crystal	symmetry	case	functional	remark	result	observed
MnCr$_{4}$Ir$_{4}$	Imm2	-	mBEEF	not the ground state	magnetization M 1.2 Bohr magnetons per atom	-
Ba3As2Sb	P-62m	-1.2% biaxial strain in the (10-10) plane	DFT (PBEsol)	-	strain energy per atom 1.743 meV per atom; mean biaxial stress (tension positive) -0.596 GPa	-
KMnBiCl$_{6}$	P312	spins alternating (10-11) planes	HSEsol	-	magnetization M 0.0 Bohr magnetons per atom	-
SnGeS3	P21/c	-	HSE06 hybrid DFT	-	computed E$_{g}$ (direct) 2.436 eV	band gap 2.23 eV